Calculated properties

DFT (PBEsol) predicts that monoclinic Ta$_{3}$VSe$_{10}$ (Cm) has a formation energy of -0.27 eV atom⁻¹.
DFT (PBEsol) gives rhombohedral TaSTe (R3m) a calculated E$_{g}$ of 0.00 eV.
EAM (force field) predicts that orthorhombic TaMo (Cmmm) has a lowest optical phonon frequency at Γ (imaginary shown as negative) of 120.9 cm^-1.
DFT (PBEsol) predicts that a free-standing 2D crystal of thallium gallium ditelluride (+1.5% uniaxial strain in its plane, at right angles to a shortest lattice vector, other dimensions held) has a calculated E$_{g}$ of 0.60 eV.
DFT (PBE) predicts that SnNiPF (P4/mmm) (at 4 GPa) has a net spin moment of 0.19 μ_B/atom.
DFT (PBEsol) predicts that clinoenstatite-type magnesium metagermanate (+3.6% uniaxial strain along [001]) has an average strain perpendicular to the loading direction of -0.812 %.
DFT (PBEsol) gives orthorhombic Li$_{2}$CoCl$_{4}$ (Cmmm) (+1% uniaxial strain along [010]) a highest spin magnetic moment among all atomic sites of 2.464 μ_B, a strain energy of -0.768 meV per atom and an applied uniaxial stress (σ > 0 for tension) of -0.252 GPa. When unstrained Li2CoCl4 (Cmmm) is measured, the ordered moment is 2.1 μB (for Co, 1.5 K, zero-field neutron powder diffraction).
PW91 gives a free-standing 2D crystal of ZrTi$_{3}$Te$_{4}$P$_{2}$ (+3% biaxial strain in its plane) an electronic density of states near the Fermi level (within about 0.2 eV) of 0.380 states/eV per atom.
DFT (r2SCAN) predicts that In2O2Te (I4/mmm) has a V/N of 17.7 Å^3/atom.
DFT (PBE) predicts that CuO2 (Fd-3m) (remark: doubtful) has a formation energy of -0.05 eV atom⁻¹.
PBE0 gives KMnH3 (Pm-3m) (on the lattice of RbMnH3) a calculated E$_{g}$ of 4.07 eV.
DFT-LDA gives cubic copper monoiodide (Fm$\bar{3}$m) a V/N of 21.7 Å^3/atom. Experimentally, CuI (F-43m) has a volume of 27.74 Å³/atom (diffraction).
HSE06@PBE gives hexagonal LaYH$_{6}$O$_{6}$ (P$\bar{6}$) (+2.4% biaxial strain in the (0001) plane, other dimensions held) a calculated E$_{g}$ of 5.39 eV.
DFT (PBEsol) predicts that cristobalite-type BAsO4 (I-4) (+2% biaxial strain in the (110) plane) has a strain energy of 2.963 meV per atom and an average in-plane stress (tensile positive) of 2.366 GPa.
DFT (PBEsol) predicts that Ba2LaAg3O7 (Pmmm) has a V/N of 15.5 Å^3/atom.
SevenNet-0 (machine-learned potential) gives cubic scandium(III) nitride (+3% biaxial strain in the (001) plane) a lowest optical phonon frequency at Γ (imaginary shown as negative) of 171.2 cm^-1.
DFT (r2SCAN) gives KLi2Mn6O12 (P-3) a highest spin magnetic moment among all atomic sites of 3.460 μ_B.
PW91 predicts that NiAs-type nickel monotelluride (P6$_{3}$/mmc) (-1.5% biaxial strain in the (0001) plane) has a V/N of 18.2 Å^3/atom. In the lab, unstrained NiTe (P63/mmc) shows a volume of 18.45 Å³/atom (diffraction).
DFT (PBEsol) gives fluorite-type lutetium dihydride (Fm$\bar{3}$m) (-0.75% biaxial strain in the (110) plane) a calculated E$_{g}$ of 0.00 eV. In the lab, unstrained LuH2 (Fm-3m) shows a band gap of 0 eV (a metal, no gap).
DFT (PBE) gives TiTa4VC4 (C2/m) (+2% biaxial strain in the (001) plane) an electronic density of states near the Fermi level (within about 0.2 eV) of 0.285 states/eV per atom.
PET-OMat-S (machine-learned potential) gives orthorhombic RuCoPdNi (Pmmm) (-3% biaxial strain in the (001) plane) a V/N of 12.5 Å^3/atom.
DFT (PBEsol) gives tetragonal Pt$_{2}$Co$_{3}$Ni$_{3}$ (P4mm) a V/N of 11.7 Å^3/atom.
DFT (r2SCAN) predicts that monoclinic CrBiMoSb$_{3}$ (Pm) has an electronic density of states near the Fermi level (within about 0.2 eV) of 0.343 states/eV per atom, a spin polarization near the Fermi level of -56.53 % and a highest spin magnetic moment among all atomic sites of 3.492 μ_B.
hybrid DFT (HSE06) predicts that orthorhombic WMo$_{3}$Se$_{4}$Te$_{4}$ (Imm2) (+2.25% biaxial strain in the (010) plane) has a calculated smallest valence-to-conduction band gap at the same k-point of 1.273 eV.
MACE-MPA-0+D3(BJ) (machine-learned potential) predicts that Y2HgZrO6 (P21/c) has a lowest optical phonon frequency at Γ (imaginary shown as negative) of 50.57 cm^-1.
PBE+U gives orthorhombic Rb$_{2}$CoSi$_{2}$O$_{6}$ (C222$_{1}$) a formation energy of -2.64 eV atom⁻¹.
DFT (PBEsol) gives monoclinic SnGeSi$_{2}$O$_{8}$ (Pm) (+2.4% uniaxial strain along [001]) a m$_{e}$* of 0.32 m₀.
DFT (PBE) gives cubic manganese monogermanide (P2$_{1}$3) a net spin moment of 1.00 μ_B/atom. Experimentally, MnGe (P213) has a saturation moment per atom of 0.95 μB (B20, in a saturating field, 5 K, approximate; field-induced technical saturation above about 13 T, helimagnet, magnetization curves).
rev-vdW-DF2 gives α-SnO (P4/nmm) a V/N of 17.9 Å^3/atom. Experimentally, it has a volume of 18.13 Å³/atom (296 K, diffraction).
DFT (PBE) predicts that orthorhombic Cd$_{2}$ZnSe$_{3}$ (Imm2) has a hole effective mass (harmonic mean over directions) of 0.168 m₀.
PET-OMAD-S (machine-learned potential) gives orthorhombic WNbSi$_{4}$ (Cmmm) a G$_{H}$ of 137.5 GPa and an isotropic Young's modulus in the Voigt–Reuss–Hill (VRH) scheme of 331.3 GPa.
DFT (PBEsol) gives HfVTi2O8 (Cmmm) (-0.8% uniaxial strain along [100]) a highest spin magnetic moment among all atomic sites of 0.864 μ_B, a strain energy of 0.954 meV per atom and an applied uniaxial stress (σ > 0 for tension) of -3.263 GPa.